Compound	Symmetry	Case	Functional	Result	experiment
GaAl2BAs4	#160	-	DD-RSH-CAM	calculated smallest direct gap 1.083 eV	-
BaCF	C2/m	+1.2% biaxial strain in the (001) plane	optB88-vdW	calculated smallest direct gap 3.480 eV	-
ZnO2	#205	under biaxial strain of +1% in the (110) plane, other dimensions fixed	DD-r2SCANH	calculated smallest direct gap 5.798 eV	-
In2GaAl3As6	P31m	-	r2SCAN	calculated smallest direct gap 1.247 eV	-
Na2Pb2S3	#12	[001] axis strained uniaxially by +0.75%	HSE06	calculated smallest direct gap 2.098 eV	-
Ga2AlPAs2	#156	(0001)-plane biaxial strain: -0.75%	evGW0@r2SCAN	calculated smallest direct gap 2.319 eV	-
SrZnCdF6	#149	(0001)-plane biaxial strain: +1%	MN15	calculated smallest direct gap 8.495 eV; energy relative to the unstrained cell 0.400 meV/atom; mean in-plane stress, positive in tension 0.712 GPa	-
ZnGa2Se4	#111	at the lattice parameters of ZnIn2Se4	PBEsol	calculated smallest direct gap 0.712 eV	unstrained ZnGa2Se4 (defective stannite, I-42m): band gap 2.32 eV (single crystal, 298 K, optical absorption)
Ca2Sn3O8	#12	+2% strain along the [010] axis, no transverse cell relaxation	r2SCAN	calculated smallest direct gap 3.360 eV	-
ordered CdS0.8Te0.2	#156	-	r2SCAN	calculated smallest direct gap 0.164 eV	CdS0.8Te0.2 (alloy, wurtzite, P63mc): optical gap 2.0 eV (film, direct allowed transition, optical transmission)
CsO	#71	-	HSE06@PBE	calculated smallest direct gap 3.509 eV	-
SrPtAs2O8	#12	-	HSE06	calculated smallest direct gap 3.541 eV	-
CsRb3Te2	P-4m2	-	HSE03	calculated smallest direct gap 2.419 eV	-
Li2BaCaBi2	P-3m1	-	HSE06	calculated smallest direct gap 1.166 eV	-
inverse spinel Zn2SnO4	#74	-	HSE06	calculated smallest direct gap 2.801 eV	-
In3Ga3Al2Sb8	#160	-	HISS+SOC	calculated smallest direct gap 0.391 eV	-